ordered Ta0.5Nb0.5Sb (Imm2)
functional: LDA (VWN)
theoretical E_gap: 0.0 eV

RuCu2Al6 (P-3m1)
functional: PET-OMat-S (machine-learned potential)
bulk modulus B: 100 GPa

Rh (Fm-3m)
functional: rSCAN
bulk modulus B: 283 GPa
lab value: bulk modulus = 271 GPa (fcc)

Ta5P6 (P6_3/mcm), +1.5% (10-10) biaxial strain
functional: MACE-MPA-0 (machine-learned potential)
total energy per atom referenced to zero strain: 5.036 meV per atom
average in-plane normal stress (+ tensile, − compressive): 3.226 GPa

In6P2As3Sb (P3m1), +3% (0001) biaxial strain
functional: rev-vdW-DF2
average DOS within approximately ±0.4 eV of the Fermi level: 0.485 states/eV per atom

PbVO2Se (P4/mmm), on the lattice of PbZrO2Se
functional: LDA
average DOS within approximately ±0.2 eV of the Fermi level: 0.406 states/eV per atom
spin polarization near the Fermi level: 94.31 %
largest on-site spin moment: 1.395 μB

orthorhombic tridymite (SiO2) (C2221), -1% biaxial strain in the (001) plane
functional: PBE
volume per atom: 15 Å³/atom
lab value: unstrained SiO2 (C2221): volume = 15.08 Å³/atom (diffraction)

GeSi2O6 (C222)
functional: LDA
theoretical minimum direct energy gap: 4.499 eV

nickeline (NiAs), +2% (10-10) biaxial strain
functional: r2SCAN
average DOS within approximately ±0.2 eV of the Fermi level: 0.500 states/eV per atom
mean carrier speed at the Fermi energy: 5.962 10⁵ m/s
total energy per atom referenced to zero strain: 6.655 meV per atom
average in-plane normal stress (+ tensile, − compressive): 3.749 GPa

Cu6InAuS4 (R-3)
functional: PBE
volume per atom: 18 Å³/atom

Sc2O3 (R-3)
functional: HSEsol
theoretical minimum direct energy gap: 5.934 eV
lab value: Sc2O3 (Ia-3): band gap = 5.9 eV (single crystal)

Ni2Cu3 (I4/mmm), +1% uniaxial strain along [110]
functional: MEAM (force field)
total energy per atom referenced to zero strain: 0.363 meV per atom
uniaxial stress σ (positive in tension): 1.030 GPa

layered alpha-LiAlO2, +2.4% (0001) biaxial strain
functional: PBEsol
total energy per atom referenced to zero strain: 12.97 meV per atom
average in-plane normal stress (+ tensile, − compressive): 10.75 GPa

rh-In2O3
functional: PBE+D3
volume per atom: 13 Å³/atom
lab value: volume = 12.61 Å³/atom (diffraction)

ordered MnSe0.25Te0.75 (P4mm)
functional: rev-vdW-DF2
theoretical minimum direct energy gap: 0.565 eV

ordered In0.125Al0.875N (Cm), uniaxially strained by +1.6% along [100]
functional: PET-OMat-S (machine-learned potential)
total energy per atom referenced to zero strain: 2.551 meV per atom
uniaxial stress σ (positive in tension): 4.539 GPa

SnSi3C2Ge2 (Pmm2)
functional: rSCAN
average DOS within approximately ±0.2 eV of the Fermi level: 0.251 states/eV per atom

AlN (F-43m), +1% (111) biaxial strain
functional: MEAM (force field)
total energy per atom referenced to zero strain: 2.399 meV per atom
average in-plane normal stress (+ tensile, − compressive): 3.637 GPa

YCl3 (P6_3/m), at 1 gigapascals
functional: PBEsol
volume per atom: 22 Å³/atom
lab value: YCl3 (C2/m) at ambient pressure: volume = 31.05 Å³/atom (diffraction)

ordered In0.5Al1.5O3 (R3)
functional: PBEsol
remark: without LO-TO splitting
highest Γ-point phonon frequency: 702 1/cm

LaFe3B4O12 (R32), +1.5% biaxial strain in the (0001) plane, other dimensions held
functional: PBEsol
remark: not the ground state
magnetic moment per atom: 0.8 Bohr magnetons per atom

SrSnO3 (Imma), (001)-plane biaxial strain: +1.5%, cell clamped out of plane
functional: PBE+D3(BJ)
total energy per atom referenced to zero strain: 5.528 meV per atom
average in-plane normal stress (+ tensile, − compressive): 4.118 GPa

Sc4Al3N7 (R-3m), -2% (0001) biaxial strain
functional: PBEsol
average electron effective mass: 0.30 m_e

LaLuO3 (P6_3/mmc)
functional: PBE
bulk modulus B: 131 GPa

ScRh6C2S2 (Pm), +2% (100) biaxial strain
functional: PBEsol
maximum first-shell bond length around scandium: 2.552 Å
lattice strain Δd/d0 of the (100) planes: -3.150 %

RbLiGe2Cl6 (P4/mmm), at 3 gigapascals
functional: PW91
volume per atom: 26 Å³/atom

AlGe2TaO6 (P4/mmm)
functional: HSE06@PBE
theoretical E_gap: 2.4 eV

Co (Fm-3m)
functional: r2SCAN
volume per atom: 11 Å³/atom
lab value: volume = 11.13 Å³/atom (diffraction)

Cu6SeS5 (P3m1), at 4.5 GPa
functional: PET-OMat-S (machine-learned potential)
volume per atom: 17 Å³/atom

Bi2SbGaTe6 (Cm)
functional: LDA
remark: doubtful
average DOS within approximately ±0.2 eV of the Fermi level: 0.140 states/eV per atom

ordered CdS0.6Se0.4 (R3m)
functional: r2SCAN
ρ_calc: 5.056 g/cm^3
mean NN distance: 2.576 Å
unit-cell parameter a: 4.233 Å
c-axis lattice parameter: 51.83 Å
average of the 4 shortest interatomic distances from the Cd site: 2.593 Å

FeNi2Sn3 (Cmmm)
functional: MACE-MPA-0 (machine-learned potential)
Hill-averaged shear modulus GH: 59.30 GPa
Hill-averaged Young's modulus: 150.8 GPa